r2SCAN meta-GGA gives Bi₂In₃O₅F₅ in P1̄ a formation energy of -2.13 eV atom⁻¹. r2SCAN meta-GGA predicts that scandium orthoaluminate (ScAlO₃) in C2/m has a formation energy of -3.57 eV atom⁻¹. r²SCAN+rVV10 gives BaRh3IrAl4 in P4/nmm a formation energy of -0.95 eV atom⁻¹. r2SCAN meta-GGA predicts that CsIr₄Al₂Ge₂ in P4/mmm has a formation energy of -0.53 eV atom⁻¹. r2SCAN meta-GGA predicts that strontium orthogermanate (Sr₂GeO₄) in Pnma has a formation energy of -2.72 eV atom⁻¹. r2SCAN meta-GGA gives Hf₃Ni₄Sb₄ in I4̄2m a formation energy of -0.67 eV atom⁻¹. r2SCAN meta-GGA predicts that SrB₂O₂S₂ in C2/c has a formation energy of -1.84 eV atom⁻¹. r²SCANh gives La₁₁AgTa₄O₂₈ in P2/m a formation energy of -3.41 eV atom⁻¹. r2SCAN meta-GGA gives Ba₃Lu₄O₉ in R32 a formation energy of -3.48 eV atom⁻¹. r2SCAN meta-GGA predicts that KBC₇ in P6/mmm has a formation energy of -0.05 eV atom⁻¹. Measurements on YOCl (P4/nmm) find a formation enthalpy of -1005 kJ/mol, or -3.472 eV/atom (powder, 298 K, solution calorimetry in 4 N HCl). HSEsol predicts that rhombohedral yttrium oxide chloride has a formation energy of -3.37 eV atom⁻¹. r2SCAN meta-GGA gives Eu2Te4O11 in C2/c a formation energy of -1.78 eV atom⁻¹.